Simulation summary

## Ga4 N3 Sb1 (P6$_3$mc, No. 186)
PBEsol results
volume: 15 Å³ per atom

## Ba1 Ge1 Li2 S1 Se2 Te1 (Cm, No. 8)
MACE-MPA-0 (machine-learned potential) results
volume: 27 Å³ per atom

## Pt3 Ti2 (Cmcm, No. 63), +0.8% uniaxial strain along [001]
PET-MAD-S 1.6 (machine-learned potential) results
volume: 16 Å³ per atom

## FePdPt2Ni4 (P-4m2)
PBEsol results
volume: 12 Å³ per atom

## Cl1 K2 N2 (C2/m, No. 12), +0.75% uniaxial strain along [100]
r2SCAN results
volume: 23 Å³ per atom

## La4SnSe3 (I4/mmm), -0.75% uniaxial strain along [110]
PBEsol results
volume: 29 Å³ per atom

## Au1 Fe1 Pd2 (P4/mmm, No. 123), spins parallel
BEEF-vdW results
volume: 16 Å³ per atom

## Pb3 S1 Se1 Sn1 Te2 (Pmm2, No. 25), +1.6% biaxial strain in the (001) plane
PBEsol results
volume: 30 Å³ per atom

## Ag1 Cu2 Se4 V1 (P$\bar{4}$2m, No. 111)
r2SCAN results
volume: 24 Å³ per atom

## TaWV2S8 (P3m1)
r2SCAN+D3(BJ) results
volume: 18 Å³ per atom

## Au1 Pt3 Si6 (R$\bar{3}$m, No. 166)
PBEsol results
volume: 16 Å³ per atom

## Al1 B5 N3 P3 (Cm, No. 8)
r2SCAN results
volume: 9 Å³ per atom

## NaCl-type HgO, started as I4/mmm
PBEsol results
volume: 14 Å³ per atom
experiment: HgO (Imm2): volume 16.13 Å³/atom (diffraction)

## Nb1 Ta2 V4 W2 (C2/m, No. 12)
PBEsol results
volume: 15 Å³ per atom

## Al1 Fe1 Ga1 (I4mm, No. 107), at 2 GPa
HSE06 results
volume: 12 Å³ per atom

## Be4 Mg3 S3 Te4 (R3m, No. 160)
r2SCAN results
volume: 23 Å³ per atom

## C5 Si3 Ta1 Ti1 (Cm, No. 8)
PBEsol results
volume: 12 Å³ per atom

## O2 Si1 (Ama2, No. 40), at 16 GPa
non-SCC DFTB (tight binding) results
volume: 10 Å³ per atom
experiment: O2 Si1 (P3221) at ambient pressure: volume 12.56 Å³/atom (diffraction)

## TaNbP2 (P3m1)
r2SCAN results
volume: 20 Å³ per atom

## Sn3 Te4 (R$\bar{3}$m, No. 166)
LDA results
volume: 31 Å³ per atom

## MgHgS2 (P3m1)
MACE-MPA-0+D3(BJ) (machine-learned potential) results
volume: 24 Å³ per atom

## Ge4 Si5 Sn1 (Imm2, No. 44), -2.4% uniaxial strain along [001]
GFN1-xTB (tight binding) results
volume: 24 Å³ per atom

## Br6 Ni1 Sr1 (R$\bar{3}$, No. 148)
SCAN+rVV10 results
volume: 28 Å³ per atom

## B1 N1 (F$\bar{4}$3m, No. 216), -1% biaxial strain in the (111) plane
GFN1-xTB (tight binding) results
volume: 6 Å³ per atom
experiment: unstrained B1 N1 (F-43m): volume 5.91 Å³/atom (diffraction)